Q: What does PBEsol give for As1 Cu3 Mn3 Sb2 (P3m1)?
A: The formation energy is 0.16 eV/atom.

Task: estimate the PBE+D3(BJ) result for Hf3V2Te10 (P-3m1).
Answer: density of states within about 0.4 eV of the Fermi level 0.522 states/eV per atom, spin polarisation near the Fermi level 44.72 % and largest spin moment on one atom 1.340 μB

Task: estimate the PET-OMAD-S+D3(BJ) (machine-learned potential) result for B1 Ga1 Sb2 (P-4m2).
Answer: lowest optical phonon at the zone centre (negative if imaginary) 77.80 cm⁻¹

Q: What does PET-OMat-S (machine-learned potential) give for O'3-NaNiO₂ (C2/m)?
A: The bulk modulus is 98 GPa.
Experiment gives it a bulk modulus of 119.6 GPa (monoclinic Jahn-Teller distorted layered, 290 K, high-pressure neutron powder diffraction).

Q: What does PET-OMAD-S+D3(BJ) (machine-learned potential) give for Mo1 Se1 Te1 (P-3m1) (remark: without LO-TO splitting)?
A: The highest zone-center phonon frequency is 325 cm-1.

Task: estimate the PW91 result for O5 Ti1 W1 (I4mm) (remark: doubtful).
Answer: mean electron effective mass 0.37 m_e

Task: estimate the SevenNet-0 (machine-learned potential) result for A-Gd₂O₃ (-1.5% axial strain in the [1-100] direction).
Answer: volume 14.4 Å³/atom
When unstrained Gd2O3 (Ia-3) is measured, the volume is 15.80 Å³/atom (293 K, diffraction).

Task: estimate the PET-OMat-S (machine-learned potential) result for Cs4Si3S3 (Fmm2).
Answer: volume 36.9 Å³/atom

Task: estimate the PBEsol result for NaO3Cl (P21/m).
Answer: formation energy -0.77 eV/atom
Experiment gives NaO3Cl (cubic, P213) a formation enthalpy of -365.8 kJ/mol.

Task: estimate the PBE+U result for LuMnO3 (P63cm).
Answer: net magnetic moment 0.00 μB/atom

Q: What does PBE give for Au1 Ge2 Pd1 Zn2 (R3m)?
A: The volume is 18.9 Å³/atom.

Task: estimate the PET-MAD-S 1.6 (machine-learned potential) result for LaOH (Fddd).
Answer: volume 17.3 Å³/atom